{"formula": "BeCdSi2As4", "sg": "#82", "case": "neutral Cd vacancy", "xc": "r2SCAN", "change of the net moment by a vacancy [μB]": 0.00}
{"formula": "Cs2BeSiTe4", "sg": "#5", "xc": "r2SCAN+rVV10", "volume [Å³/atom]": 37.5}
{"formula": "BaPbTe2", "sg": "#227", "xc": "r2SCAN", "energy of formation [eV/atom]": -1.28}
{"formula": "Nb3Au2TlC2", "sg": "#156", "xc": "r2SCAN+rVV10", "net moment [μB/atom]": 0.00}
{"formula": "Hg(NH2)Cl", "sg": "#51", "xc": "G0W0@r2SCAN (with r2SCAN's spin-orbit coupling added)", "computed least direct gap by G0W0 with spin-orbit coupling [eV]": 4.89, "computed excess of the least direct gap over the band gap by G0W0 with spin-orbit coupling [eV]": 0.15}
{"formula": "V4CdC2", "sg": "#164", "xc": "r2SCAN", "volume [Å³/atom]": 12.1}
{"formula": "Gd2GeO5", "sg": "#14", "xc": "r2SCAN+rVV10", "computed band gap [eV]": 4.47}
{"formula": "Al3VO6", "sg": "#11", "xc": "r2SCAN+U", "shear modulus [GPa]": 90, "Young's modulus [GPa]": 235}
{"formula": "BiZr31O64", "sg": "#8", "xc": "r2SCAN", "energy of formation [eV/atom]": -3.63}
{"formula": "NaAgAu2Ti2O6", "sg": "#5", "xc": "r2SCAN", "density [g/cm³]": 7.70, "energy above competing phases [meV/atom]": 7, "cohesive energy [eV/atom]": 5.08}
{"formula": "Sc4Se3SCl4", "sg": "#35", "xc": "a fit to the RPA's screening (on r2SCAN's bands)", "inverse range of the screening [Å⁻¹]": 1.24}
{"formula": "KCuZrTe3", "sg": "Cmcm", "xc": "r2SCAN+rVV10", "bulk modulus [GPa]": 31}
{"formula": "W3Re2C4", "sg": "P63/mmc", "xc": "r2SCAN", "density [g/cm³]": 16.62, "energy above competing phases [meV/atom]": 19, "cohesive energy [eV/atom]": 7.84, "states at Fermi level [per eV per atom]": 0.19}
{"formula": "CdInAsS", "sg": "#160", "xc": "r2SCAN+rVV10", "density [g/cm³]": 5.20, "energy above competing phases [meV/atom]": 20, "cohesive energy [eV/atom]": 3.08}
{"formula": "NbV3C2(010) surface", "sg": "#74", "xc": "r2SCAN", "surface energy [J/m2]": 2.74}
{"formula": "Sr3LuHfO5N", "sg": "Cc", "xc": "r2SCAN", "shear modulus [GPa]": 58, "Young's modulus [GPa]": 147}
{"formula": "Y2Hf3N6", "sg": "#12", "xc": "r2SCAN", "volume [Å³/atom]": 13.8}
{"formula": "Y15Ga3TeS11(-111) surface", "sg": "#1", "xc": "r2SCAN", "surface energy [J/m2]": 0.82}
{"formula": "Ca2LaCd2Ge2O8(AsO4)", "sg": "#142", "xc": "r2SCAN", "shear modulus [GPa]": 46, "Young's modulus [GPa]": 121}
{"formula": "Ac3BiS3", "sg": "Cc", "xc": "r2SCAN+rVV10", "volume [Å³/atom]": 29.3}
{"formula": "Ir2CuP2Br", "sg": "#139", "xc": "r2SCAN", "net moment [μB/atom]": 0.00}
{"formula": "Bi6Al5IrW6O36(11-20) surface", "sg": "#150", "xc": "r2SCAN", "remark": "may be polar", "surface energy [J/m2]": 1.02}
{"formula": "CaLaAlSi", "sg": "#38", "xc": "r2SCAN", "density [g/cm³]": 3.61, "cohesive energy [eV/atom]": 4.14, "states at Fermi level [per eV per atom]": 0.426}
{"formula": "Ba2In5As5", "sg": "#62", "measured": "volume = 28.03 Å³/atom (293 K, diffraction)", "xc": "r2SCAN+rVV10", "volume [Å³/atom]": 28.3}